Calculated properties

* SnSi6C7 [R3m], +1% biaxial strain in the (0001) plane: r²SCAN calculated Eg (direct) 2.762 eV
* SiGe [R-3m]: HSE calculated Eg (direct) 1.625 eV
* Mg2GeSiO6 [Cc], +1.2% biaxial strain in the (010) plane: GGA-PBEsol calculated Eg (direct) 3.406 eV
* InGaTe2 [P-6m2]: PBE+D3 calculated Eg (direct) 0.249 eV
* Bi2As2SeTe5, sheet, on the lattice of Bi2Sb2SeTe5: HSE calculated Eg (direct) 1.290 eV
* AlB2N2P [P3m1, No. 156]: HSE calculated Eg (direct) 2.434 eV
* t-hafnium dioxide, pressure: 8 GPa: DFT-LDA calculated Eg (direct) 4.603 eV; vs experiment: HfO2 (phase not stated) at ambient pressure: smallest direct gap 5.9 eV
* beta-Ge3N4 [P63/m]: DFT-LDA calculated Eg (direct) 2.287 eV
* B1 silver(I) bromide: SCAN calculated Eg (direct) 3.158 eV; vs experiment: AgBr (phase not stated): smallest direct gap 4.44 eV (4.2 K, exciton peak plus binding energy, optical absorption)
* BSbO4 [I41/amd, No. 141]: r2SCAN+D3(BJ) calculated Eg (direct) 2.541 eV
* NaAgH2O2 [P21212], +2% uniaxial strain along [100]: GGA-PBEsol calculated Eg (direct) 2.286 eV
* SrSc2B2O7 [R32, No. 155], with the lattice vectors of BaSc2B2O7: GGA-PBEsol calculated Eg (direct) 4.365 eV
* MgZnO2 [P-4m2, No. 115], +1.5% (001) biaxial strain: HSE06@PBE calculated Eg (direct) 3.589 eV; vs experiment: MgZnO2 (alloy, P63mc): band gap 4.5 eV (film)
* wurtzite CdTe [P63mc]: GGA-PBEsol calculated Eg (direct) 0.684 eV; vs experiment: CdTe (wurtzite, P63mc): band gap 1.53 eV (nanostructure, micro-photoluminescence)
* Ag2SnBr4Cl2 [I4/mmm, No. 139]: HSE calculated Eg (direct) 2.384 eV
* InGaAlAs3 [Cm, No. 8]: HSE06@PBE calculated Eg (direct) 1.223 eV